Calculated properties

CdZn2SSe2 [Cm, monoclinic] was studied in PBE, where its mean atomic volume equals 24.1 Å³/atom.
AuP2I [Pmma, orthorhombic] was studied in PET-OMAD-S (machine-learned potential) (remark: doubtful: it relaxed to a cell whose proportions differ from the given one's by over 8%), where its mean atomic volume equals 22.9 Å³/atom.
NbSi3C4 [R3m, rhombohedral] was studied in PBEsol, where its mean atomic volume equals 11.3 Å³/atom.
Within PBEsol, Hf2ZrSi3N8 [P1, triclinic] is found to have a mean atomic volume of 11.5 Å³/atom.
Within r2SCAN, Pt2Si3 [P63/mmc, hexagonal] is found to have a mean atomic volume of 15.9 Å³/atom.
Within PBE+D3(BJ), Sb2Se2Te [R3m, rhombohedral] is found to have a mean atomic volume of 27.9 Å³/atom. As measured, it has a volume of 28.79 Å³/atom (diffraction).
RbZnCl3 [P63/mmc, hexagonal] was studied in MACE-MPA-0+D3(BJ) (machine-learned potential), where its mean atomic volume equals 25.6 Å³/atom.
Within PBE, Heusler TiFe2Sn [Fm-3m, cubic] is found to have a mean atomic volume of 14.0 Å³/atom. Experiment gives it a volume of 13.96 Å³/atom (diffraction).
Within PET-OMAD-S (machine-learned potential), MoReS2Te2 [Imm2, orthorhombic] is found to have a mean atomic volume of 21.4 Å³/atom.
body-centered cubic Li was studied in PBE, where its mean atomic volume equals 20.3 Å³/atom. Experiment gives it a volume of 21.63 Å³/atom (293 K, diffraction).
Within PET-OMAD-S (machine-learned potential), ordered Sc0.5Al0.5N [P4/mmm, tetragonal] is found to have a mean atomic volume of 9.9 Å³/atom.
Within PBEsol, FeNi3 [Fm-3m, cubic] is found to have a mean atomic volume of 10.7 Å³/atom. Experiment gives FeNi3 (Pm-3m) a volume of 11.14 Å³/atom (diffraction).
Within PET-OMAD-S+D3(BJ) (machine-learned potential), Te5Se [C2, monoclinic] is found to have a mean atomic volume of 28.2 Å³/atom.
Within PBE, KAg3H2N2 [R3m, rhombohedral] is found to have a mean atomic volume of 15.4 Å³/atom.
α-NaFeO2-type SrHfN2 was studied in LDA, where its mean atomic volume equals 13.7 Å³/atom.
griceite (LiF) was studied in LDA, where its mean atomic volume equals 7.6 Å³/atom. When LiF (Fm-3m) is measured, the volume is 8.17 Å³/atom (diffraction).
Within LDA, RuFe3C4 [R3, rhombohedral] is found to have a mean atomic volume of 8.6 Å³/atom.
Pt2Pd3 [Immm, orthorhombic] was studied in MACE-MPA-0 (machine-learned potential), where its mean atomic volume equals 15.4 Å³/atom.
Within PBE, ordered Al0.5In0.5N [P3m1, trigonal] is found to have a mean atomic volume of 13.2 Å³/atom.
NiIn2 [I4/mcm] was studied in PET-OMat-S (machine-learned potential), where its mean atomic volume equals 19.0 Å³/atom.
Within PBEsol, SnPb2SiCGe3 [Amm2, orthorhombic] is found to have a mean atomic volume of 24.5 Å³/atom.
Within r2SCAN, Li3TlTe3 [Pm-3m, cubic] is found to have a mean atomic volume of 30.9 Å³/atom.
Within MACE-MPA-0 (machine-learned potential), Sr2TiSnO6 [P4/mmm, tetragonal] is found to have a mean atomic volume of 13.0 Å³/atom.
AlNbN2 [R-3m, rhombohedral] was studied in r2SCAN, where its mean atomic volume equals 9.5 Å³/atom.